Within DFT-r2SCAN, TaN (tantalum nitride) (P-62m) is found to have a bulk modulus K of 324 GPa. In the lab, it shows a bulk modulus of 288 GPa (powder, synchrotron X-ray diffraction in a diamond anvil cell).